At the r²SCAN+D3(BJ) level, S substituting for Se (SSe) (site 1 of 4) in BiSbSe2Te (Cm) (1 out of 12) shows a theoretical maximum bandgap in the neighbourhood of the Fermi energy of 0.745 eV and a theoretical energy of the lowest unoccupied state relative to the highest occupied state of 0.745 eV. Measurements on undoped BiSbSe2Te (alloy, R-3m) find a band gap of 0.26 eV (5 K, onset of infrared transmittance).
At the HSE06@PBE level, neutral Se on the S site (SeS) (site 1 of 2) in ordered GeS0.5Se0.5 (Pmn2_1) (32-atom simulation cell) (remark: doubtful: the k-points may have missed a band edge, or a crossing of bands) shows a theoretical maximum bandgap in the neighbourhood of the Fermi energy of 1.449 eV and a theoretical energy of the lowest unoccupied state relative to the highest occupied state of 1.449 eV. In the lab, undoped GeS0.5Se0.5 (alloy, Pnma) shows a band gap of 1.38 eV (polarised absorption and photoreflectance).
According to HSE, IrSb3 (Im-3) has a theoretical maximum bandgap in the neighbourhood of the Fermi energy of 0.743 eV and a theoretical energy of the lowest unoccupied state relative to the highest occupied state of 0.743 eV.
According to HSE, the neutral O vacancy (VO) in MgO (R-3m) (32-atom supercell at -2.4% (111) epitaxial strain) has a theoretical maximum bandgap in the neighbourhood of the Fermi energy of 4.304 eV and a theoretical energy of the lowest unoccupied state relative to the highest occupied state of 4.304 eV. In experiments on undoped MgO (rocksalt, Fm-3m), the band gap is 7.5 eV (direct).
According to GGA-PBEsol, neutral interstitial H (H(i)) in BaPdF4 (I4/mcm) (24-atom simulation cell) has a theoretical maximum bandgap in the neighbourhood of the Fermi energy of 1.641 eV and a theoretical energy of the lowest unoccupied state relative to the highest occupied state of 0.470 eV.
According to PBE0, Ta3VO10 (Pm) has a theoretical maximum bandgap in the neighbourhood of the Fermi energy of 3.690 eV and a theoretical energy of the lowest unoccupied state relative to the highest occupied state of 3.690 eV.
According to mBJ, Pb substituting for Bi (PbBi) in LiBiSn2O6 (R3) (1 out of 4) has a theoretical maximum bandgap in the neighbourhood of the Fermi energy of 2.476 eV and a theoretical energy of the lowest unoccupied state relative to the highest occupied state of 0.635 eV.
According to HSE06@PBE, Cd substituting for Zn (CdZn) (site 5 of 6) in Zn6S5Se (P3m1) (1 out of 18) has a theoretical maximum bandgap in the neighbourhood of the Fermi energy of 2.710 eV and a theoretical energy of the lowest unoccupied state relative to the highest occupied state of 2.710 eV.
According to rSCAN, a neutral Mg-on-Zr antisite in Mg2Zr3O8 (P63mc) (26-atom cell) has a theoretical maximum bandgap in the neighbourhood of the Fermi energy of 2.939 eV and a theoretical energy of the lowest unoccupied state relative to the highest occupied state of 1.171 eV.
At the HSE06@PBE level, C (I4_1/amd) (-1% biaxial strain in the (001) plane) shows a theoretical maximum bandgap in the neighbourhood of the Fermi energy of 5.213 eV and a theoretical energy of the lowest unoccupied state relative to the highest occupied state of 5.213 eV. Experiment gives unstrained C (diamond II, Fd-3m) a band gap of 5.47 eV.
According to rVV10, Br substituting for I (BrI) (site 2 of 2) in β-BiI (1 out of 12) has a theoretical maximum bandgap in the neighbourhood of the Fermi energy of 0.450 eV and a theoretical energy of the lowest unoccupied state relative to the highest occupied state of 0.450 eV. Experiment gives BiI (C2/m) a band gap of 0.12 eV (at 316 K, by angle-resolved photoemission, on a single crystal).
According to GGA-PBEsol, N substituting for S (NS) in Ag2S (Cmcm) (-2.4% (001) epitaxial strain, dopant fraction 1/8) has a theoretical maximum bandgap in the neighbourhood of the Fermi energy of 0.594 eV and a theoretical energy of the lowest unoccupied state relative to the highest occupied state of 0.000 eV. Experiment gives undoped Ag2S (α, monoclinic) a band gap of 1.0 eV (298 K, approximate value).